- monoclinic double perovskite NbO₆Sr₂Yb: PBE0 V/N 13.8 Å3/atom; vs experimental value: volume 13.83 Å³/atom (295 K, diffraction)